DFT results

| formula | symmetry | functional | atomic volume [Å³ per atom] | experiment |
|---|---|---|---|---|
| scheelite-type LuVO4 | - | MACE-MPA-0 (machine-learned potential) | 11.7 | LuVO4 (I41/amd): volume = 12.80 Å³/atom (298 K, diffraction) |
| rhombohedral PtFe | R-3m, no. 166 | EAM (force field) | 12.6 | PtFe (P4/mmm): volume = 13.80 Å³/atom (diffraction) |
| Ag2Cu2Al | R3m | MACE-MPA-0 (machine-learned potential) | 15.2 | - |
| CdTe | - | DFT (PBE) | 36.3 | volume = 34.01 Å³/atom (diffraction) |
| zinc-blende SiGe | F-43m | SevenNet-l3i5 (machine-learned potential) | 21.9 | - |
| Li2Au5 | C2/m | DFT (PBEsol) | 16.2 | - |
| rhombohedral GeBiSbTe4 | R3m, no. 160 | rev-vdW-DF2 | 31.9 | - |
| rhombohedral TaMo4 | R-3m, no. 166 | EAM (force field) | 16.0 | - |
| B2 IrAl | Pm-3m | DFT (PBEsol) | 13.4 | - |
| monoclinic Cd2SnS3 | P2_1/m, no. 11 | r2SCAN meta-GGA | 21.7 | - |
| CsCl-type TiCo | - | PET-OMat-S (machine-learned potential) | 13.3 | - |
| rhombohedral Zr6C2PN | R3, no. 146 | PET-OMAD-S (machine-learned potential) | 15.9 | - |